We ran rev-vdW-DF2 on a sheet of InGaS2 in R3m (1 layer) (remark: doubtful) and found that its ionization potential is 6.73 eV.
We ran PBEsol+U on selenium incorporated on the chlorine sublattice in H4MnO2Cl2 in C2/m, #12 (substitution level 1/8) (remark: not the ground state) and found that its cell spin magnetic moment is 19 μB and its largest on-site spin moment is 4.662 μB.
When zinc telluride (ZnTe) is calculated with PBE+D4, the maximum zone-centre vibrational frequency of the computational cell is 183.7 cm^-1.
When a (100) slab of ruthenium(IV) oxide (RuO2) in P4_2/mnm, #136 (6.7 Å thin film) is calculated with GGA-PBE, the density of states within about 0.2 eV of the Fermi energy is 0.710 states/eV per atom.
We ran GGA-PBE on the (11-20) surface of trigonal BaSi2 in P-3m1 (8.2 Å film) and found that its surface energy is 0.47 J m-2.
When a (001) slab of antipolar orthorhombic hafnia (5.0 Å thin film) is calculated with GGA-PBEsol, the surface energy is 1.68 J m-2.
When the (100) surface of Ni3Te2 in P21/m (12.2 Å film) is calculated with WC (remark: doubtful: it includes the strain energy of another functional's geometry), the surface energy is 0.38 J m-2.
We ran PBE+D3(BJ) on a freestanding sheet of SrHfTe6 (strontium hafnium telluride) in Amm2, #38 (number of layers: 2) and found that its mean nearest-neighbour distance is 3.060 Å, its z_max − z_min of the atomic positions is 21.79 Å and its mean interlayer distance is 12.64 Å.
We ran GGA-PBE on Ta substituting for Zr (4-fold site) in Zr3GeO8 in I-42m (1 in 6) and found that its cell spin magnetic moment is 1 μB.
When a (11-20) slab of Hf2Ti2CN3 in R-3m, #166 (6.3 Å thin film) is calculated with r²SCAN, the calculated electronic band gap is 0.00 eV.
We ran rev-vdW-DF2 on intermetallic WMoPt2 in Pmm2, #25 and found that its formation energy from the elements is -0.33 eV/atom.
We ran DFT-LDA on phosphorus incorporated on the carbon sublattice in B1 zirconium monocarbide (substitution level 1/16) (remark: doubtful: it includes the strain energy of another functional's geometry) and found that its substitutional energy is -0.09 eV.
We ran DFT-LDA on manganese chromite (MnCr2O4) in I4_1md, #109 and found that its length of lattice vector a is 5.875 Å and its unit cell dimension c is 8.026 Å.
When a (010) slab of intermetallic TiNbAl6 in C2/m, #12 (3.8 Å thin film) is calculated with r²SCAN (remark: doubtful: it includes the strain energy of another functional's geometry), the surface energy is 2.01 J m-2.
We ran GGA-PBE on intermetallic Li5Sn2 in R-3m, #166 and found that its density of states within about 0.2 eV of the Fermi energy is 0.174 states/eV per atom.
When Ta4Nb4C5P3 in Cm is calculated with LAK, the density of states within about 0.4 eV of the Fermi energy is 0.611 states/eV per atom.
We ran GGA-PBE on intermetallic AlCu in P4/mmm, #123 and found that its density of states within about 0.2 eV of the Fermi energy is 0.329 states/eV per atom and its average v_F is 9.451 10⁵ m/s.
We ran PBE+D3 on Al3InSb2As2 in Cmm2, #35 and found that its mean atomic volume is 27.9 Å^3/atom.
When a neutral missing sulfur atom in gadolinium monosulfide (GdS) in Fm-3m, #225 (32-atom host supercell) is calculated with GGA-PBEsol (remark: not the ground state), the density of states within about 0.4 eV of the Fermi energy is 0.971 states/eV per atom, the spin polarisation near the Fermi level is -58.46 % and the largest on-site spin moment is 6.798 μB.
When a (110) thin film of tantalum monocarbide (TaC) (thickness t ≈ 8 Å) is calculated with GGA-PBEsol, the density of states within about 0.2 eV of the Fermi energy is 0.432 states/eV per atom.
As measured, HfSiO4 (I41/amd) has a volume of 10.73 Å³/atom (diffraction). When hafnon (hafnium orthosilicate) is calculated with GGA-PBEsol, the mean atomic volume is 10.8 Å^3/atom.
When intermetallic TiCuAl4 in Amm2, #38 is calculated with SevenNet-l3i5 (machine-learned potential), the G_Hill is 24.28 GPa and the VRH-averaged elastic modulus E is 67.32 GPa.
We ran mBJ on Ba4Zr2HfPbO12 in I4/mmm and found that its calculated electronic band gap is 3.30 eV.
We ran r²SCAN on ScAuGe (scandium gold germanide) in F-43m, #216 (remark: doubtful: it includes the strain energy of another functional's geometry) and found that its formation energy from the elements is -0.78 eV/atom.
We ran GGA-PBE on N substituting for O (site 8 of 8) in MgZn7O8 in P3m1 (12.5% N) (remark: doubtful) and found that its cell spin magnetic moment is 0.236 μB and its largest on-site spin moment is 0.062 μB.
We ran GGA-PBEsol on a (110) slab of intermetallic Ru2IrNi2Al5 in P4mm, #99 (8.4 Å thin film) and found that its mean nearest-neighbour distance is 2.486 Å, its separation of the film's two opposite outermost atomic planes is 6.505 Å and its smallest interatomic separation is 2.370 Å.
When a (100) slab of Sr2Ca2SiGe in Pmn2_1, #31 (9.8 Å thin film) is calculated with PW91 (remark: doubtful: it includes the strain energy of another functional's geometry), the surface energy is 0.72 J m-2.
We ran r²SCAN+rVV10 on a sheet of SnHfO3 in R-3 (2 layers) and found that its mean nearest-neighbour distance is 2.087 Å, its z_max − z_min of the atomic positions is 11.25 Å and its mean interlayer distance is 6.835 Å.
When Pd2GeSi in Pmma, #51 is calculated with GGA-PBE, the mean atomic volume is 15.3 Å^3/atom.
When aluminum incorporated on the cadmium sublattice (site 4 of 4) in Cd4Zn2Se3Te3 in Cm, #8 (dopant: Al, 8.33%) is calculated with DFT-LDA, the calculated largest energy gap near the Fermi level is 0.452 eV and the calculated electronic gap between occupied and empty levels is 0.000 eV.
We ran r²SCAN on a freestanding sheet of W2MoReSeS7 (remark: doubtful) and found that its E_vac − E_F is 4.02 eV.
We ran r²SCAN+D3(BJ) on a sheet of In2SeS in R3m (3 layers) (remark: doubtful) and found that its E_vac − E_CBM is 4.71 eV.